Computed values

With r²SCAN, we obtain for ZrHfCGe (space group #187) a resistivity ρ at 300 K of 34.7 micro-ohm cm.

With HSE, we obtain for K₆O₂S (space group #162) (under 1.5 GPa pressure) a V/N of 28.6 Å^3/atom.

Calculations on MnFe₇ (space group #229) with HSE yield a V/N of 12.9 Å^3/atom.

With GGA-PBEsol, we obtain for SnP₃ (space group #166) a bulk elastic modulus of 51 GPa.

Calculations on In₂PtMg₆ (space group #189) with GGA-PBEsol yield an enthalpy of formation of -0.32 eV/atom.

Calculations on FePt2Ni (space group P4/mmm) with HSE yield a minimum optical phonon frequency ω_min at the Γ point (imaginary modes negative) of 102.6 cm-1.

Calculations on Al₃PtPd₂ (space group #123) with HSE12s yield a V/N of 14.2 Å^3/atom.

Calculations on GaTaO4 (space group C2/m) with HSE yield a calculated Eg of 5.82 eV. When GaTaO4 (P2/c) is measured, the band gap is 4.61 eV (powder, diffuse reflectance).

Calculations on Zn₂Rb₂OS₂ (space group #12) with HSE yield an a-axis lattice constant of 12.08 Å, a b-axis length of 3.946 Å, a length of lattice vector c of 7.697 Å, a density of 4.038 g cm⁻³, a mean NN distance of 2.333 Å and a conventional-cell β of 121.1 degrees.

Calculations on CsKGeCl6 (space group F-43m) with GGA-PBEsol yield a bulk elastic modulus of 13 GPa.

With GGA-PBEsol, we obtain for InCdSr (space group #12) an enthalpy of formation of -0.44 eV/atom.

With optB88-vdW+U, we obtain for ordered Cd₀.₇₅Zn₀.₂₅S₀.₅Te₀.₅ (space group #156) (under 4.5 GPa pressure) (remark: doubtful: the gap is so narrow that the bands may be crossed or inverted) a calculated Eg of 0.07 eV.

With PBEsol+DMFT, we obtain for ordered Sr₀.₅Ca₀.₅Co₂Ge₂ (space group #65) a calculated Eg of 0.00 eV.

Calculations on ordered BiSeI₀.₂₅Br₀.₅Cl₀.₂₅ (space group #8) with r²SCAN+D3(BJ) yield an enthalpy of formation of -0.70 eV/atom.

Calculations on Zn₂AgK₃Se₄ (space group #8) with DFT-LDA yield an enthalpy of formation of -0.80 eV/atom.

Calculations on TiTaSi₂As₂ (space group #99) with PET-OMAD-S (machine-learned potential) yield a C44 of 94.66 GPa, a Voigt-Reuss-Hill Poisson ratio ν_VRH of 0.228, a longitudinal acoustic velocity (polycrystalline average) of 5.917 km/s, a polycrystalline transverse sound velocity of 3.513 km/s and a Debye temperature (elastic) of 463.7 K.